Computed values

trilithium vanadate (Li₃VO₄) (space group Pmn2₁, No. 31); BLYP; volume 11.4 Å³/atom [experiment: volume = 10.65 Å³/atom (diffraction)]
indium(II) sulfide (InS) (space group I4/mcm, No. 140); MACE-MPA-0 (machine-learned potential); volume 27.0 Å³/atom [experiment: InS (Pnnm): volume = 23.29 Å³/atom (diffraction)]
elemental selenium (Se) (space group Pmma, No. 51); DFT-PBEsol; volume 22.1 Å³/atom [experiment: Se (P21/c): volume = 29.81 Å³/atom (299 K, diffraction)]
GaRbO₂ (space group Fd3̄m, No. 227), at 5 GPa; DFT-PBEsol; volume 17.3 Å³/atom
TaWTiC₃ (space group P3m1, No. 156); PET-OMAD-S (machine-learned potential); volume 10.4 Å³/atom
GeSi7 (space group R3m), -1.5% biaxial strain in the (0001) plane; DFT (LDA); volume 19.6 Å³/atom
Au₂CsCl₃ (space group Cmcm, No. 63); DFT-PBEsol; volume 29.0 Å³/atom
ordered Mg₀.₅Zn₀.₅O (space group P3m1, No. 156), biaxially strained by +1% in the (0001) plane; WC; volume 11.9 Å³/atom
ThCr2Si2-type Pd₂BaAs₂, biaxially strained by +1.2% in the (001) plane; PET-MAD-S 1.6 (machine-learned potential); volume 21.5 Å³/atom
Ti₂HfN₃ (space group I4/mmm, No. 139); DFT-PBEsol; volume 10.1 Å³/atom
Zn₂Na₂O₃ (space group P2₁/c, No. 14), biaxially strained by -2.4% in the (100) plane; CHGNet 0.3.0 (machine-learned potential); volume 13.0 Å³/atom [experiment: unstrained Zn2Na2O3 (P21/c): volume = 12.91 Å³/atom (diffraction)]
SnLaLiP₂ (space group Pmmm, No. 47); PET-OMat-S (machine-learned potential); volume 21.3 Å³/atom